Simulation summary

Crystal & Symmetry & Case & observed & Method & Volume per atom [Å³/atom] \\
\hline
tetragonal GeS2 & I-42d & - & volume = 22.88 Å³/atom (diffraction) & HISS & 24 \\
orthorhombic K2Na2MgZn3P4 & Fmm2 & uniaxially strained by +3% along [100] & - & GGA-PBEsol & 21 \\